DFT results

PBE+U run on Mn3CuK2F12 (R-3m) finished: cell volume per atom = 16.6 Å3/atom
PBE+D3(BJ) run on ReMo2NbS8 (P-6m2), -1% biaxial strain in the (0001) plane finished: cell volume per atom = 17.3 Å3/atom
r2SCAN run on CdHgZnTe3 (Imm2), +1.5% biaxial strain in the (001) plane finished: cell volume per atom = 33.3 Å3/atom
SevenNet-0+D3(BJ) (machine-learned potential) run on LaLuY2O6 (Pm) finished: cell volume per atom = 14.0 Å3/atom
PET-OMat-S (machine-learned potential) run on Co4Mn2GeSb (R-3m) finished: cell volume per atom = 12.7 Å3/atom
GFN1-xTB (tight binding) run on B1 InN, +1.5% biaxial strain in the (001) plane finished: cell volume per atom = 14.7 Å3/atom [measured: unstrained InN (P63mc): volume 15.39 Å³/atom (diffraction)]
RPBE run on RuHfSn2O6 (P4/mmm) finished: cell volume per atom = 13.6 Å3/atom
SevenNet-l3i5 (machine-learned potential) run on iridarsenite (IrAs2) finished: cell volume per atom = 18.1 Å3/atom [measured: volume 17.34 Å³/atom (diffraction)]